DFT results

MoMn2Al (Fm-3m), -1.5% biaxial strain in the (001) plane; PBEsol; magnetic moment 0.3 μB per atom
cubic MnFeNiGa (F$\bar{4}$3m, no. 216); r2SCAN; magnetic moment 1.0 μB per atom; vs observed: saturation moment per atom 0.8625 μB (5 K, SQUID magnetometry)
cubic Co$_3$Si (Pm$\bar{3}$m, no. 221), +1.5% biaxial strain in the (111) plane; PBEsol; magnetic moment 0.3 μB per atom
LaCo2SbAs (Fmm2); LDA; magnetic moment 0.3 μB per atom
FeO (Cmc21), on the lattice of MnO; HSE06 (remark: doubtful: it relaxed to a cell whose proportions differ from the given one's by over 8%); magnetic moment 0.0 μB per atom
tetragonal FeRh$_2$In (P4/mmm, no. 123), -4.5% uniaxial strain along [100]; r2SCAN+SOC; magnetic moment 1.1 μB per atom
cubic NbCoNiAl (F$\bar{4}$3m, no. 216), -1% uniaxial strain along [111]; r2SCAN; magnetic moment 0.4 μB per atom
cubic HfCo$_4$Pt (F$\bar{4}$3m, no. 216); PBEsol; magnetic moment 0.9 μB per atom